Simulation summary

1. MgTe (F-43m), temperature: 300: Boltzmann equation in PET-MAD, on a structure that the potential relaxed and DFT didn't average lattice thermal conductivity at room temperature from the Boltzmann transport equation with a machine-learned potential 16.80 W m⁻¹ K⁻¹, lattice thermal conductivity along the most conductive direction at room temperature from the Boltzmann transport equation with a machine-learned potential 16.80 W m⁻¹ K⁻¹, smallest eigenvalue of κ_lat (ML potential, phonon BTE, T = 300 K) 16.80 W m⁻¹ K⁻¹, anisotropy factor κ_lat(max)/κ_lat(min) at room temperature from the BTE with MLIP force constants 1.00, isotropic average of κl at room temperature in the absence of isotopic disorder (MLFF-based Boltzmann transport calculation) 17.61 W m⁻¹ K⁻¹, average fractional linewidth Γ/ω at room temperature from the phonon BTE with an ML potential 0.87 %
2. Mg2YKS4 (R-3m, #166), temperature: 300: Boltzmann equation in PET-MAD, on a structure that the potential relaxed and DFT didn't average lattice thermal conductivity at room temperature from the Boltzmann transport equation with a machine-learned potential 7.98 W m⁻¹ K⁻¹, lattice thermal conductivity along the most conductive direction at room temperature from the Boltzmann transport equation with a machine-learned potential 10.52 W m⁻¹ K⁻¹, smallest eigenvalue of κ_lat (ML potential, phonon BTE, T = 300 K) 2.90 W m⁻¹ K⁻¹, anisotropy factor κ_lat(max)/κ_lat(min) at room temperature from the BTE with MLIP force constants 3.62, isotropic average of κl at room temperature in the absence of isotopic disorder (MLFF-based Boltzmann transport calculation) 8.15 W m⁻¹ K⁻¹, average fractional linewidth Γ/ω at room temperature from the phonon BTE with an ML potential 1.16 %
3. MgB2C2 (Pnnm, #58), temperature: 300: Boltzmann equation in PET-MAD, on a structure that the potential relaxed and DFT didn't average lattice thermal conductivity at room temperature from the Boltzmann transport equation with a machine-learned potential 44.09 W m⁻¹ K⁻¹, lattice thermal conductivity along the most conductive direction at room temperature from the Boltzmann transport equation with a machine-learned potential 75.31 W m⁻¹ K⁻¹, smallest eigenvalue of κ_lat (ML potential, phonon BTE, T = 300 K) 12.36 W m⁻¹ K⁻¹, anisotropy factor κ_lat(max)/κ_lat(min) at room temperature from the BTE with MLIP force constants 6.09, isotropic average of κl at room temperature in the absence of isotopic disorder (MLFF-based Boltzmann transport calculation) 51.12 W m⁻¹ K⁻¹, average fractional linewidth Γ/ω at room temperature from the phonon BTE with an ML potential 0.82 %
4. InMg2PS2 (Imm2, #44), temperature: 300: Boltzmann equation in PET-MAD, on a structure that the potential relaxed and DFT didn't average lattice thermal conductivity at room temperature from the Boltzmann transport equation with a machine-learned potential 15.58 W m⁻¹ K⁻¹, lattice thermal conductivity along the most conductive direction at room temperature from the Boltzmann transport equation with a machine-learned potential 20.99 W m⁻¹ K⁻¹, smallest eigenvalue of κ_lat (ML potential, phonon BTE, T = 300 K) 12.86 W m⁻¹ K⁻¹, anisotropy factor κ_lat(max)/κ_lat(min) at room temperature from the BTE with MLIP force constants 1.63, isotropic average of κl at room temperature in the absence of isotopic disorder (MLFF-based Boltzmann transport calculation) 15.83 W m⁻¹ K⁻¹, average fractional linewidth Γ/ω at room temperature from the phonon BTE with an ML potential 0.70 %
5. Ga3ZnKP4 (P3m1, #156), temperature: 300: Boltzmann equation in PET-MAD, on a structure that the potential relaxed and DFT didn't average lattice thermal conductivity at room temperature from the Boltzmann transport equation with a machine-learned potential 11.08 W m⁻¹ K⁻¹, lattice thermal conductivity along the most conductive direction at room temperature from the Boltzmann transport equation with a machine-learned potential 15.35 W m⁻¹ K⁻¹, smallest eigenvalue of κ_lat (ML potential, phonon BTE, T = 300 K) 2.55 W m⁻¹ K⁻¹, anisotropy factor κ_lat(max)/κ_lat(min) at room temperature from the BTE with MLIP force constants 6.03, isotropic average of κl at room temperature in the absence of isotopic disorder (MLFF-based Boltzmann transport calculation) 11.53 W m⁻¹ K⁻¹, average fractional linewidth Γ/ω at room temperature from the phonon BTE with an ML potential 0.88 %
6. BaB4S7 (Pmn21, #31), temperature: 300: Boltzmann equation in PET-MAD, on a structure that the potential relaxed and DFT didn't average lattice thermal conductivity at room temperature from the Boltzmann transport equation with a machine-learned potential 5.53 W m⁻¹ K⁻¹, lattice thermal conductivity along the most conductive direction at room temperature from the Boltzmann transport equation with a machine-learned potential 6.35 W m⁻¹ K⁻¹, smallest eigenvalue of κ_lat (ML potential, phonon BTE, T = 300 K) 4.28 W m⁻¹ K⁻¹, anisotropy factor κ_lat(max)/κ_lat(min) at room temperature from the BTE with MLIP force constants 1.48, isotropic average of κl at room temperature in the absence of isotopic disorder (MLFF-based Boltzmann transport calculation) 5.63 W m⁻¹ K⁻¹, average fractional linewidth Γ/ω at room temperature from the phonon BTE with an ML potential 0.95 %
7. ZnAlAsS (R3m), temperature: 300: Boltzmann equation in PET-MAD, on a structure that the potential relaxed and DFT didn't average lattice thermal conductivity at room temperature from the Boltzmann transport equation with a machine-learned potential 18.62 W m⁻¹ K⁻¹, lattice thermal conductivity along the most conductive direction at room temperature from the Boltzmann transport equation with a machine-learned potential 19.08 W m⁻¹ K⁻¹, smallest eigenvalue of κ_lat (ML potential, phonon BTE, T = 300 K) 18.39 W m⁻¹ K⁻¹, anisotropy factor κ_lat(max)/κ_lat(min) at room temperature from the BTE with MLIP force constants 1.04, isotropic average of κl at room temperature in the absence of isotopic disorder (MLFF-based Boltzmann transport calculation) 19.26 W m⁻¹ K⁻¹, average fractional linewidth Γ/ω at room temperature from the phonon BTE with an ML potential 0.92 %
8. AlO2H (Pmn21, #31), temperature: 300: Boltzmann equation in PET-MAD, on a structure that the potential relaxed and DFT didn't average lattice thermal conductivity at room temperature from the Boltzmann transport equation with a machine-learned potential 25.88 W m⁻¹ K⁻¹, lattice thermal conductivity along the most conductive direction at room temperature from the Boltzmann transport equation with a machine-learned potential 34.46 W m⁻¹ K⁻¹, smallest eigenvalue of κ_lat (ML potential, phonon BTE, T = 300 K) 19.48 W m⁻¹ K⁻¹, anisotropy factor κ_lat(max)/κ_lat(min) at room temperature from the BTE with MLIP force constants 1.77, isotropic average of κl at room temperature in the absence of isotopic disorder (MLFF-based Boltzmann transport calculation) 26.00 W m⁻¹ K⁻¹, average fractional linewidth Γ/ω at room temperature from the phonon BTE with an ML potential 0.80 % [lab value: thermal conductivity = 10.9 W/(m K) (polycrystal, 295 K, time-domain thermoreflectance)]
9. BaBi2O6 (P-31m), temperature: 300: Boltzmann equation in PET-MAD, on a structure that the potential relaxed and DFT didn't average lattice thermal conductivity at room temperature from the Boltzmann transport equation with a machine-learned potential 4.30 W m⁻¹ K⁻¹, lattice thermal conductivity along the most conductive direction at room temperature from the Boltzmann transport equation with a machine-learned potential 5.18 W m⁻¹ K⁻¹, smallest eigenvalue of κ_lat (ML potential, phonon BTE, T = 300 K) 2.54 W m⁻¹ K⁻¹, anisotropy factor κ_lat(max)/κ_lat(min) at room temperature from the BTE with MLIP force constants 2.04, isotropic average of κl at room temperature in the absence of isotopic disorder (MLFF-based Boltzmann transport calculation) 4.31 W m⁻¹ K⁻¹, average fractional linewidth Γ/ω at room temperature from the phonon BTE with an ML potential 1.30 %
10. VMgO2 (R-3m, #166), temperature: 300: Boltzmann equation in PET-OMat, on a structure that the potential relaxed and DFT didn't average lattice thermal conductivity at room temperature from the Boltzmann transport equation with a machine-learned potential 23.40 W m⁻¹ K⁻¹, lattice thermal conductivity along the most conductive direction at room temperature from the Boltzmann transport equation with a machine-learned potential 25.39 W m⁻¹ K⁻¹, smallest eigenvalue of κ_lat (ML potential, phonon BTE, T = 300 K) 19.41 W m⁻¹ K⁻¹, anisotropy factor κ_lat(max)/κ_lat(min) at room temperature from the BTE with MLIP force constants 1.31, isotropic average of κl at room temperature in the absence of isotopic disorder (MLFF-based Boltzmann transport calculation) 24.51 W m⁻¹ K⁻¹, average fractional linewidth Γ/ω at room temperature from the phonon BTE with an ML potential 0.86 %
11. BeSiO3 (Ibam, #72), temperature: 300: Boltzmann equation in PET-MAD, on a structure that the potential relaxed and DFT didn't average lattice thermal conductivity at room temperature from the Boltzmann transport equation with a machine-learned potential 27.24 W m⁻¹ K⁻¹, lattice thermal conductivity along the most conductive direction at room temperature from the Boltzmann transport equation with a machine-learned potential 32.01 W m⁻¹ K⁻¹, smallest eigenvalue of κ_lat (ML potential, phonon BTE, T = 300 K) 22.27 W m⁻¹ K⁻¹, anisotropy factor κ_lat(max)/κ_lat(min) at room temperature from the BTE with MLIP force constants 1.44, isotropic average of κl at room temperature in the absence of isotopic disorder (MLFF-based Boltzmann transport calculation) 27.34 W m⁻¹ K⁻¹, average fractional linewidth Γ/ω at room temperature from the phonon BTE with an ML potential 0.84 %
12. AuZnRbTe2 (Pbcm, #57), temperature: 300: Boltzmann equation in PET-MAD, on a structure that the potential relaxed and DFT didn't average lattice thermal conductivity at room temperature from the Boltzmann transport equation with a machine-learned potential 0.40 W m⁻¹ K⁻¹, lattice thermal conductivity along the most conductive direction at room temperature from the Boltzmann transport equation with a machine-learned potential 0.53 W m⁻¹ K⁻¹, smallest eigenvalue of κ_lat (ML potential, phonon BTE, T = 300 K) 0.23 W m⁻¹ K⁻¹, anisotropy factor κ_lat(max)/κ_lat(min) at room temperature from the BTE with MLIP force constants 2.25, isotropic average of κl at room temperature in the absence of isotopic disorder (MLFF-based Boltzmann transport calculation) 0.40 W m⁻¹ K⁻¹, average fractional linewidth Γ/ω at room temperature from the phonon BTE with an ML potential 6.38 %
13. Mg4VO5 (C2/m), temperature: 300: Boltzmann equation in PET-OMat, on a structure that the potential relaxed and DFT didn't average lattice thermal conductivity at room temperature from the Boltzmann transport equation with a machine-learned potential 19.88 W m⁻¹ K⁻¹, lattice thermal conductivity along the most conductive direction at room temperature from the Boltzmann transport equation with a machine-learned potential 23.71 W m⁻¹ K⁻¹, smallest eigenvalue of κ_lat (ML potential, phonon BTE, T = 300 K) 15.66 W m⁻¹ K⁻¹, anisotropy factor κ_lat(max)/κ_lat(min) at room temperature from the BTE with MLIP force constants 1.51, isotropic average of κl at room temperature in the absence of isotopic disorder (MLFF-based Boltzmann transport calculation) 20.81 W m⁻¹ K⁻¹, average fractional linewidth Γ/ω at room temperature from the phonon BTE with an ML potential 0.98 %
14. CaCo2GeO6 (C2/m), temperature: 300: Boltzmann equation in PET-MAD, on a structure that the potential relaxed and DFT didn't average lattice thermal conductivity at room temperature from the Boltzmann transport equation with a machine-learned potential 15.93 W m⁻¹ K⁻¹, lattice thermal conductivity along the most conductive direction at room temperature from the Boltzmann transport equation with a machine-learned potential 21.32 W m⁻¹ K⁻¹, smallest eigenvalue of κ_lat (ML potential, phonon BTE, T = 300 K) 6.56 W m⁻¹ K⁻¹, anisotropy factor κ_lat(max)/κ_lat(min) at room temperature from the BTE with MLIP force constants 3.25, isotropic average of κl at room temperature in the absence of isotopic disorder (MLFF-based Boltzmann transport calculation) 16.33 W m⁻¹ K⁻¹, average fractional linewidth Γ/ω at room temperature from the phonon BTE with an ML potential 0.89 %
15. CuLi2Sb (F-43m, #216), temperature: 300: Boltzmann equation in PET-MAD, on a structure that the potential relaxed and DFT didn't average lattice thermal conductivity at room temperature from the Boltzmann transport equation with a machine-learned potential 4.55 W m⁻¹ K⁻¹, lattice thermal conductivity along the most conductive direction at room temperature from the Boltzmann transport equation with a machine-learned potential 4.55 W m⁻¹ K⁻¹, smallest eigenvalue of κ_lat (ML potential, phonon BTE, T = 300 K) 4.55 W m⁻¹ K⁻¹, anisotropy factor κ_lat(max)/κ_lat(min) at room temperature from the BTE with MLIP force constants 1.00, isotropic average of κl at room temperature in the absence of isotopic disorder (MLFF-based Boltzmann transport calculation) 4.62 W m⁻¹ K⁻¹, average fractional linewidth Γ/ω at room temperature from the phonon BTE with an ML potential 2.99 %
16. CdZnSb2 (Pca21), temperature: 300: Boltzmann equation in PET-MAD, on a structure that the potential relaxed and DFT didn't average lattice thermal conductivity at room temperature from the Boltzmann transport equation with a machine-learned potential 0.61 W m⁻¹ K⁻¹, lattice thermal conductivity along the most conductive direction at room temperature from the Boltzmann transport equation with a machine-learned potential 0.67 W m⁻¹ K⁻¹, smallest eigenvalue of κ_lat (ML potential, phonon BTE, T = 300 K) 0.50 W m⁻¹ K⁻¹, anisotropy factor κ_lat(max)/κ_lat(min) at room temperature from the BTE with MLIP force constants 1.33, isotropic average of κl at room temperature in the absence of isotopic disorder (MLFF-based Boltzmann transport calculation) 0.61 W m⁻¹ K⁻¹, average fractional linewidth Γ/ω at room temperature from the phonon BTE with an ML potential 6.66 %
17. ScYB2O6 (R-3, #148), temperature: 300: Boltzmann equation in PET-MAD, on a structure that the potential relaxed and DFT didn't average lattice thermal conductivity at room temperature from the Boltzmann transport equation with a machine-learned potential 8.11 W m⁻¹ K⁻¹, lattice thermal conductivity along the most conductive direction at room temperature from the Boltzmann transport equation with a machine-learned potential 8.61 W m⁻¹ K⁻¹, smallest eigenvalue of κ_lat (ML potential, phonon BTE, T = 300 K) 7.86 W m⁻¹ K⁻¹, anisotropy factor κ_lat(max)/κ_lat(min) at room temperature from the BTE with MLIP force constants 1.09, isotropic average of κl at room temperature in the absence of isotopic disorder (MLFF-based Boltzmann transport calculation) 8.19 W m⁻¹ K⁻¹, average fractional linewidth Γ/ω at room temperature from the phonon BTE with an ML potential 1.85 %
18. TaHoO3 (Ima2, #46), temperature: 300: Boltzmann equation in PET-OMat, on a structure that the potential relaxed and DFT didn't average lattice thermal conductivity at room temperature from the Boltzmann transport equation with a machine-learned potential 16.11 W m⁻¹ K⁻¹, lattice thermal conductivity along the most conductive direction at room temperature from the Boltzmann transport equation with a machine-learned potential 23.28 W m⁻¹ K⁻¹, smallest eigenvalue of κ_lat (ML potential, phonon BTE, T = 300 K) 5.27 W m⁻¹ K⁻¹, anisotropy factor κ_lat(max)/κ_lat(min) at room temperature from the BTE with MLIP force constants 4.42, isotropic average of κl at room temperature in the absence of isotopic disorder (MLFF-based Boltzmann transport calculation) 16.13 W m⁻¹ K⁻¹, average fractional linewidth Γ/ω at room temperature from the phonon BTE with an ML potential 0.90 %
19. Sn2Ge (P43212, #96), temperature: 300: Boltzmann equation in PET-MAD, on a structure that the potential relaxed and DFT didn't average lattice thermal conductivity at room temperature from the Boltzmann transport equation with a machine-learned potential 5.27 W m⁻¹ K⁻¹, lattice thermal conductivity along the most conductive direction at room temperature from the Boltzmann transport equation with a machine-learned potential 5.92 W m⁻¹ K⁻¹, smallest eigenvalue of κ_lat (ML potential, phonon BTE, T = 300 K) 3.99 W m⁻¹ K⁻¹, anisotropy factor κ_lat(max)/κ_lat(min) at room temperature from the BTE with MLIP force constants 1.48, isotropic average of κl at room temperature in the absence of isotopic disorder (MLFF-based Boltzmann transport calculation) 5.35 W m⁻¹ K⁻¹, average fractional linewidth Γ/ω at room temperature from the phonon BTE with an ML potential 1.34 %
20. BeMg2Te3 (Imm2, #44), temperature: 300: Boltzmann equation in PET-MAD, on a structure that the potential relaxed and DFT didn't average lattice thermal conductivity at room temperature from the Boltzmann transport equation with a machine-learned potential 14.71 W m⁻¹ K⁻¹, lattice thermal conductivity along the most conductive direction at room temperature from the Boltzmann transport equation with a machine-learned potential 15.83 W m⁻¹ K⁻¹, smallest eigenvalue of κ_lat (ML potential, phonon BTE, T = 300 K) 14.08 W m⁻¹ K⁻¹, anisotropy factor κ_lat(max)/κ_lat(min) at room temperature from the BTE with MLIP force constants 1.12, isotropic average of κl at room temperature in the absence of isotopic disorder (MLFF-based Boltzmann transport calculation) 16.02 W m⁻¹ K⁻¹, average fractional linewidth Γ/ω at room temperature from the phonon BTE with an ML potential 0.67 %
21. ZrHfI2Br2 (Pmma, #51), temperature: 300: Boltzmann equation in PET-MAD, on a structure that the potential relaxed and DFT didn't average lattice thermal conductivity at room temperature from the Boltzmann transport equation with a machine-learned potential 8.39 W m⁻¹ K⁻¹, lattice thermal conductivity along the most conductive direction at room temperature from the Boltzmann transport equation with a machine-learned potential 13.44 W m⁻¹ K⁻¹, smallest eigenvalue of κ_lat (ML potential, phonon BTE, T = 300 K) 0.49 W m⁻¹ K⁻¹, anisotropy factor κ_lat(max)/κ_lat(min) at room temperature from the BTE with MLIP force constants 27.33, isotropic average of κl at room temperature in the absence of isotopic disorder (MLFF-based Boltzmann transport calculation) 8.44 W m⁻¹ K⁻¹, average fractional linewidth Γ/ω at room temperature from the phonon BTE with an ML potential 0.72 %
22. InGa4N5 (I-4m2), temperature: 300: Boltzmann equation in PET-MAD, on a structure that the potential relaxed and DFT didn't average lattice thermal conductivity at room temperature from the Boltzmann transport equation with a machine-learned potential 93.01 W m⁻¹ K⁻¹, lattice thermal conductivity along the most conductive direction at room temperature from the Boltzmann transport equation with a machine-learned potential 109.51 W m⁻¹ K⁻¹, smallest eigenvalue of κ_lat (ML potential, phonon BTE, T = 300 K) 59.99 W m⁻¹ K⁻¹, anisotropy factor κ_lat(max)/κ_lat(min) at room temperature from the BTE with MLIP force constants 1.83, isotropic average of κl at room temperature in the absence of isotopic disorder (MLFF-based Boltzmann transport calculation) 108.47 W m⁻¹ K⁻¹, average fractional linewidth Γ/ω at room temperature from the phonon BTE with an ML potential 0.20 % [lab value: InGa4N5 (alloy, P63mc): thermal conductivity = 4.7 W/(m K) (film, doped, 125 nm, along c, 295 K, time-domain thermoreflectance)]
23. CdCu3O4 (Pm-3n, #223), temperature: 300, grain: 50: Boltzmann equation in PET-OMat, on a structure that the potential relaxed and DFT didn't average lattice thermal conductivity at room temperature from the Boltzmann transport equation with a machine-learned potential 5.76 W m⁻¹ K⁻¹, lattice thermal conductivity along the most conductive direction at room temperature from the Boltzmann transport equation with a machine-learned potential 5.76 W m⁻¹ K⁻¹, smallest eigenvalue of κ_lat (ML potential, phonon BTE, T = 300 K) 5.76 W m⁻¹ K⁻¹, anisotropy factor κ_lat(max)/κ_lat(min) at room temperature from the BTE with MLIP force constants 1.00, isotropic average of κl at room temperature in the absence of isotopic disorder (MLFF-based Boltzmann transport calculation) 5.81 W m⁻¹ K⁻¹, average fractional linewidth Γ/ω at room temperature from the phonon BTE with an ML potential 3.28 %
24. Li2SiS3 (Imm2), temperature: 300: Boltzmann equation in PET-MAD, on a structure that the potential relaxed and DFT didn't average lattice thermal conductivity at room temperature from the Boltzmann transport equation with a machine-learned potential 13.92 W m⁻¹ K⁻¹, lattice thermal conductivity along the most conductive direction at room temperature from the Boltzmann transport equation with a machine-learned potential 23.39 W m⁻¹ K⁻¹, smallest eigenvalue of κ_lat (ML potential, phonon BTE, T = 300 K) 8.68 W m⁻¹ K⁻¹, anisotropy factor κ_lat(max)/κ_lat(min) at room temperature from the BTE with MLIP force constants 2.69, isotropic average of κl at room temperature in the absence of isotopic disorder (MLFF-based Boltzmann transport calculation) 14.16 W m⁻¹ K⁻¹, average fractional linewidth Γ/ω at room temperature from the phonon BTE with an ML potential 1.15 %
25. Nb3LaO6 (P6322, #182), temperature: 300: Boltzmann equation in PET-MAD, on a structure that the potential relaxed and DFT didn't average lattice thermal conductivity at room temperature from the Boltzmann transport equation with a machine-learned potential 14.55 W m⁻¹ K⁻¹, lattice thermal conductivity along the most conductive direction at room temperature from the Boltzmann transport equation with a machine-learned potential 18.67 W m⁻¹ K⁻¹, smallest eigenvalue of κ_lat (ML potential, phonon BTE, T = 300 K) 6.30 W m⁻¹ K⁻¹, anisotropy factor κ_lat(max)/κ_lat(min) at room temperature from the BTE with MLIP force constants 2.96, isotropic average of κl at room temperature in the absence of isotopic disorder (MLFF-based Boltzmann transport calculation) 14.65 W m⁻¹ K⁻¹, average fractional linewidth Γ/ω at room temperature from the phonon BTE with an ML potential 0.70 %
26. Re3CrBaLi3B8P16 (R3m, #160), temperature: 300: Boltzmann equation in PET-MAD, on a structure that the potential relaxed and DFT didn't average lattice thermal conductivity at room temperature from the Boltzmann transport equation with a machine-learned potential 1.43 W m⁻¹ K⁻¹, lattice thermal conductivity along the most conductive direction at room temperature from the Boltzmann transport equation with a machine-learned potential 1.92 W m⁻¹ K⁻¹, smallest eigenvalue of κ_lat (ML potential, phonon BTE, T = 300 K) 0.45 W m⁻¹ K⁻¹, anisotropy factor κ_lat(max)/κ_lat(min) at room temperature from the BTE with MLIP force constants 4.30, isotropic average of κl at room temperature in the absence of isotopic disorder (MLFF-based Boltzmann transport calculation) 1.50 W m⁻¹ K⁻¹, average fractional linewidth Γ/ω at room temperature from the phonon BTE with an ML potential 5.15 %
27. AlGa2Fe (P-421m, #113), temperature: 300: Boltzmann equation in PET-MAD, on a structure that the potential relaxed and DFT didn't average lattice thermal conductivity at room temperature from the Boltzmann transport equation with a machine-learned potential 4.42 W m⁻¹ K⁻¹, lattice thermal conductivity along the most conductive direction at room temperature from the Boltzmann transport equation with a machine-learned potential 4.71 W m⁻¹ K⁻¹, smallest eigenvalue of κ_lat (ML potential, phonon BTE, T = 300 K) 3.85 W m⁻¹ K⁻¹, anisotropy factor κ_lat(max)/κ_lat(min) at room temperature from the BTE with MLIP force constants 1.22, isotropic average of κl at room temperature in the absence of isotopic disorder (MLFF-based Boltzmann transport calculation) 4.45 W m⁻¹ K⁻¹, average fractional linewidth Γ/ω at room temperature from the phonon BTE with an ML potential 1.34 %
28. Sn3Zn4Cd4Rb4As12 (C2/c, #15), temperature: 300: Boltzmann equation in PET-MAD, on a structure that the potential relaxed and DFT didn't average lattice thermal conductivity at room temperature from the Boltzmann transport equation with a machine-learned potential 0.77 W m⁻¹ K⁻¹, lattice thermal conductivity along the most conductive direction at room temperature from the Boltzmann transport equation with a machine-learned potential 0.85 W m⁻¹ K⁻¹, smallest eigenvalue of κ_lat (ML potential, phonon BTE, T = 300 K) 0.71 W m⁻¹ K⁻¹, anisotropy factor κ_lat(max)/κ_lat(min) at room temperature from the BTE with MLIP force constants 1.19, isotropic average of κl at room temperature in the absence of isotopic disorder (MLFF-based Boltzmann transport calculation) 0.77 W m⁻¹ K⁻¹, average fractional linewidth Γ/ω at room temperature from the phonon BTE with an ML potential 2.74 %
29. magnesium metatitanate (R-3, #148), temperature: 300: Boltzmann equation in PET-MAD, on a structure that the potential relaxed and DFT didn't average lattice thermal conductivity at room temperature from the Boltzmann transport equation with a machine-learned potential 12.43 W m⁻¹ K⁻¹, lattice thermal conductivity along the most conductive direction at room temperature from the Boltzmann transport equation with a machine-learned potential 12.49 W m⁻¹ K⁻¹, smallest eigenvalue of κ_lat (ML potential, phonon BTE, T = 300 K) 12.40 W m⁻¹ K⁻¹, anisotropy factor κ_lat(max)/κ_lat(min) at room temperature from the BTE with MLIP force constants 1.01, isotropic average of κl at room temperature in the absence of isotopic disorder (MLFF-based Boltzmann transport calculation) 12.57 W m⁻¹ K⁻¹, average fractional linewidth Γ/ω at room temperature from the phonon BTE with an ML potential 1.78 % [lab value: thermal conductivity = 6.7 W/(m K) (ceramic, 298 K, 1.7% porosity)]
30. BeNaP (P63/mmc, #194), temperature: 300: Boltzmann equation in PET-MAD, on a structure that the potential relaxed and DFT didn't average lattice thermal conductivity at room temperature from the Boltzmann transport equation with a machine-learned potential 17.70 W m⁻¹ K⁻¹, lattice thermal conductivity along the most conductive direction at room temperature from the Boltzmann transport equation with a machine-learned potential 23.58 W m⁻¹ K⁻¹, smallest eigenvalue of κ_lat (ML potential, phonon BTE, T = 300 K) 5.95 W m⁻¹ K⁻¹, anisotropy factor κ_lat(max)/κ_lat(min) at room temperature from the BTE with MLIP force constants 3.96, isotropic average of κl at room temperature in the absence of isotopic disorder (MLFF-based Boltzmann transport calculation) 17.70 W m⁻¹ K⁻¹, average fractional linewidth Γ/ω at room temperature from the phonon BTE with an ML potential 0.90 %
31. KCuO2 (Cmcm), temperature: 300: Boltzmann equation in PET-MAD, on a structure that the potential relaxed and DFT didn't average lattice thermal conductivity at room temperature from the Boltzmann transport equation with a machine-learned potential 4.04 W m⁻¹ K⁻¹, lattice thermal conductivity along the most conductive direction at room temperature from the Boltzmann transport equation with a machine-learned potential 9.31 W m⁻¹ K⁻¹, smallest eigenvalue of κ_lat (ML potential, phonon BTE, T = 300 K) 1.07 W m⁻¹ K⁻¹, anisotropy factor κ_lat(max)/κ_lat(min) at room temperature from the BTE with MLIP force constants 8.73, isotropic average of κl at room temperature in the absence of isotopic disorder (MLFF-based Boltzmann transport calculation) 4.09 W m⁻¹ K⁻¹, average fractional linewidth Γ/ω at room temperature from the phonon BTE with an ML potential 4.30 %
32. YAlTeO6 (P312), temperature: 300: Boltzmann equation in PET-MAD, on a structure that the potential relaxed and DFT didn't average lattice thermal conductivity at room temperature from the Boltzmann transport equation with a machine-learned potential 12.73 W m⁻¹ K⁻¹, lattice thermal conductivity along the most conductive direction at room temperature from the Boltzmann transport equation with a machine-learned potential 13.49 W m⁻¹ K⁻¹, smallest eigenvalue of κ_lat (ML potential, phonon BTE, T = 300 K) 11.21 W m⁻¹ K⁻¹, anisotropy factor κ_lat(max)/κ_lat(min) at room temperature from the BTE with MLIP force constants 1.20, isotropic average of κl at room temperature in the absence of isotopic disorder (MLFF-based Boltzmann transport calculation) 12.87 W m⁻¹ K⁻¹, average fractional linewidth Γ/ω at room temperature from the phonon BTE with an ML potential 0.88 %